Computed values

Compound & Space group & Functional & Remark & Magnetic moment [μB/atom] & experiment \\
\hline
BaLa4Cu4FeO13 & P4/m & r2SCAN+rVV10 & - & 0.00 & - \\
Y4In2O9 & P21/c & r2SCAN & - & 0.00 & - \\
spinel MnRh2O4 & - & r2SCAN+U & - & 0.00 & - \\
TiCuSi & Pnma & r2SCAN & - & 0.00 & - \\
ordered Rb0.5Li0.5Cl & Cmcm & r2SCAN+rVV10 & - & 0.00 & - \\
ZnNi3B4O10 & P1 & r2SCAN+U & - & 0.00 & - \\
InO(OH) & Pmn21 & r2SCAN+rVV10 & - & 0.00 & - \\
β-TeO3 & - & r2SCAN & - & 0.00 & - \\
SrSi2 & P4332 & r2SCAN & - & 0.00 & - \\
ordered Hf0.75Ti0.25N & Cmmm & r2SCAN & - & 0.00 & - \\
zinc-blende BP & F-43m & r2SCAN & - & 0.00 & - \\
CaCr3O(PO4)3 & P21/m & HSE06 & the magnetic order is undecided & 0.00 & - \\
La4Mg3Ni2 & P2/m & r2SCAN & - & 0.00 & - \\
KGaH4 & Pnma & r2SCAN & - & 0.00 & - \\
SrZrNi2As2 & P-3m1 & r2SCAN+rVV10 & - & 0.00 & - \\
ThNi5P2 & Immm & PBEsol & - & 0.00 & - \\
K2V3Te6 & C2/m & r2SCAN+rVV10 & the magnetic order is undecided & 0.48 & - \\
perovskite YTiO3 & Pnma & r2SCAN & - & 0.20 & saturation moment per atom = 0.168 μB (orthorhombic GdFeO3-type perovskite, single crystal, 5 K, SQUID magnetometry) \\
MnNiRhSn & F-43m & r2SCAN & - & 1.25 & MnNiRhSn (L2_1 Heusler, Fm-3m): saturation moment per atom = 1.01 μB \\
Cu3FeS8 & R-3 & r2SCAN+rVV10 & - & 0.00 & - \\
AuInTe2 & I-42m & r2SCAN+rVV10 & - & 0.00 & - \\
Mn2SbO2(AsO4) & Pnma & HSE06 & - & 0.00 & - \\
SrDy2O4 & Pnma & r2SCAN & 4f moments left out & 0.00 & - \\
GeAs4Se8 & F-43m & r2SCAN+rVV10 & - & 0.00 & - \\
CuTi2O5 & C2/c & r2SCAN+U & - & 0.00 & - \\
Mn6Si2B & P-62m & PBEsol & the magnetic order is undecided & 0.00 & - \\
C17H17O2N & P-1 & r2SCAN+D4 & - & 0.00 & - \\
NaSr3SbO6 & R-3c & r2SCAN & - & 0.00 & - \\
Sc4Al2O9 & P21/c & r2SCAN & - & 0.00 & - \\
ThCr2Si2-type YIr2Si2 & - & r2SCAN & - & 0.00 & - \\
BeIn2Te4 & I-4 & r2SCAN+rVV10 & - & 0.00 & - \\
Ti5Zn2Ga & I4/mmm & r2SCAN & the magnetic order is undecided & 0.29 & - \\